Computed values

Measurements on ErPO4 (I41/amd) find a highest zone-centre phonon of 1058 cm⁻¹ (295 K, micro-Raman). At the rev-vdW-DF2 level, zircon-type erbium orthophosphate (remark: without LO-TO splitting) shows a highest Γ-point phonon frequency of 1031 1/cm.